Calculated properties

crystal; space group; system; functional; remark; atomic volume [Å³/atom]; expt.
Ti7Bi; No. 139; biaxially strained by +1.5% in the (110) plane; PBEsol; -; 18.0; -
ScCu2Zn; No. 123; -; HSE06; -; 15.2; -
C20H10N2; P-1; -; PET-OMAD-S+D3(BJ) (machine-learned potential); -; 9.6; volume = 10.24 Å³/atom (100 K, diffraction)
CFN; No. 59; -; r²SCAN+D3(BJ)-ATM; -; 17.1; -
Tm3PbB; Pm-3m; -; r²SCAN; -; 24.7; -
Zr6RuCd2; P-62m; -; HSE06; -; 21.7; -
CuCd2GaTe4; No. 121; -; PBEsol; -; 30.2; -
Ba8Te3SeH8; No. 12; -; PBEsol; -; 25.0; -
ZrAgF6; No. 225; -; r²SCAN; doubtful; 18.6; -
Pt5Ga3; No. 55; -; PET-OMAD-S (machine-learned potential); -; 14.7; Pt5Ga3 (Cmmm): volume = 14.74 Å³/atom (diffraction)
Mg2Cu; P-3m1; -; PBEsol; -; 18.2; Mg2Cu (Fddd): volume = 18.22 Å³/atom (diffraction)
KSbTe2; No. 160; -; PBEsol; -; 34.9; -
InGa5P2As4; No. 6; biaxially strained by +1.2% in the (001) plane; PBEsol; -; 23.0; -
Zr2Nb2C3; No. 12; -; r²SCAN+rVV10; -; 13.7; -
Hf2VS4Te2; P3m1; -; rev-vdW-DF2; -; 23.0; -
BaRhSO6; No. 149; -; PBEsol; -; 13.2; -
NaHg; R-3m; at 4 GPa; LDA; -; 20.8; NaHg (Cmcm) at ambient pressure: volume = 25.26 Å³/atom (diffraction)
Nb6NiPt; No. 200; -; PBEsol; -; 16.4; -
WAl8; No. 139; biaxially strained by -1% in the (001) plane; r²SCAN+rVV10; -; 15.4; -
LiY2Cu2; No. 127; under 4 GPa pressure; r²SCAN; -; 20.0; -
WC (tungsten carbide); No. 129; -; rVV10; -; 10.8; WC (P-6m2): volume = 10.38 Å³/atom (diffraction)
TiPdGe; No. 187; -; PBEsol; -; 15.1; TiPdGe (P-62m): volume = 15.52 Å³/atom (293 K, diffraction)
chrysene (C18H12); -; -; HSE06+D3; -; 9.5; volume = 9.49 Å³/atom (125 K, diffraction)
zinc-blende indium(III) phosphide; -; -; Vashishta (force field); -; 25.3; volume = 25.03 Å³/atom (diffraction)
SrBi2SnO6; No. 146; biaxially strained by -2.4% in the (10-10) plane; HSE06; -; 16.6; -
Ir2CoPdSi2; P3m1; -2% biaxial strain in the (0001) plane; HSEsol; doubtful; 12.8; -
Ca5Mg4Al; P4/mmm; -; r²SCAN-L; -; 29.1; -
ordered Ta0.5Nb0.5Co2; No. 164; -; PET-OMat-S (machine-learned potential); -; 12.7; -
Cd3ZnHg2O6; C2/m; C2/m order with 67% unlike pairs; r²SCAN; -; 14.5; -
Sr2FeCuP2; No. 187; -; MS0; "not the ground state; doubtful: the cell isn't fully relaxed"; 21.3; -
Ag2Te2O7; Imma; -1.5% biaxial strain in the (001) plane; PBEsol; -; 12.7; -
Ta4Ru2NiAl9; No. 99; -; r²SCAN; -; 15.1; -